| Formula | Space group | Theory | Result | measured |
|---|---|---|---|---|
| Li4MnRhO6 | C2, monoclinic | r2SCAN+U | largest spin moment within a sphere 2.64 μB | - |
| CaRuO4 | I41/amd, tetragonal | r2SCAN meta-GGA | largest spin moment within a sphere 0.78 μB | - |
| Gd3ScO6 | R-3, rhombohedral | r2SCAN meta-GGA | largest spin moment within a sphere 6.84 μB | - |
| TiMnB4 | P6/mmm, hexagonal | r2SCAN meta-GGA | largest spin moment within a sphere 2.81 μB | - |
| Y3Co7Al2 | R-3m, rhombohedral | r2SCAN meta-GGA | largest spin moment within a sphere 1.84 μB | - |
| Ni(O2)2F2 | Pca21 | r2SCAN+rVV10 | largest spin moment within a sphere 1.39 μB; best other order less best altermagnet -6.1 meV per magnetic atom | - |
| CoNiCuAl | F-43m, cubic | r2SCAN meta-GGA | largest spin moment within a sphere 1.42 μB | - |
| ThFe2Si2 | I4/mmm, tetragonal | r2SCAN meta-GGA | largest spin moment within a sphere 2.31 μB | - |
| Mn2Ta9S6 | P-62m | r2SCAN meta-GGA | largest spin moment within a sphere 0.94 μB; best other order less best altermagnet -11 meV per magnetic atom | - |
| ordered ScIn0.5Al0.5 | I4/mmm, tetragonal | r2SCAN meta-GGA | largest spin moment within a sphere 0.33 μB | - |
| Cu3Co3Te2O16 | P1, triclinic | r2SCAN+U | largest spin moment within a sphere 0.97 μB | - |
| V12NiSn3 | Pmmm | r2SCAN meta-GGA | largest spin moment within a sphere 1.29 μB; mean spin splitting in the top 1 eV of filled states 0.028 eV; mean spin splitting in the bottom 1 eV of empty states 0.034 eV; largest spin polarisation of a current 9 % | - |
| Mn2Co3Ga | Cmmm, orthorhombic | r2SCAN meta-GGA | largest spin moment within a sphere 3.30 μB | - |
| KBiCuBr6 | C2, monoclinic | r2SCAN+U+rVV10 | largest spin moment within a sphere 0.51 μB | - |
| BaFe2S3 | Pm | r2SCAN meta-GGA | largest spin moment within a sphere 3.10 μB; best other order less best altermagnet -142 meV per magnetic atom | BaFe2S3 (orthorhombic ladder structure, Cmcm): ordered moment 1.2 μB (for Fe, 4 K, neutron powder diffraction) |
| BaIrO3 | R-3m, rhombohedral | r2SCAN meta-GGA | largest spin moment within a sphere 0.26 μB | - |
| RaMn2Sb2 | I4/mmm, tetragonal | r2SCAN+rVV10 | largest spin moment within a sphere 4.15 μB | - |
| CaFe2F10 | Pc, monoclinic | r2SCAN+U | largest spin moment within a sphere 3.20 μB; mean spin splitting in the top 1 eV of filled states 0.002 eV; mean spin splitting in the bottom 1 eV of empty states 0.004 eV; best other order less best altermagnet -0.2 meV per magnetic atom | - |
| Ga2CrS4 | P-1, triclinic | r2SCAN+rVV10 | largest spin moment within a sphere 3.27 μB | - |
| Ti3VN4 | Cmmm, orthorhombic | r2SCAN meta-GGA | largest spin moment within a sphere 1.44 μB | - |
| V2CrPt8 | C2/m | r2SCAN meta-GGA | largest spin moment within a sphere 3.16 μB | - |
| BaCoOS | Cmcm, orthorhombic | r2SCAN meta-GGA | largest spin moment within a sphere 2.19 μB | ordered moment 2.75 μB (orthorhombic, BaZnSO type, for Co, neutron powder diffraction) |
| Cs2CeV3F12 | R-3m, rhombohedral | r2SCAN+U | largest spin moment within a sphere 2.02 μB | - |
| PbV(OH)2F3 | P-1 | r2SCAN+U+rVV10 | largest spin moment within a sphere 1.51 μB | - |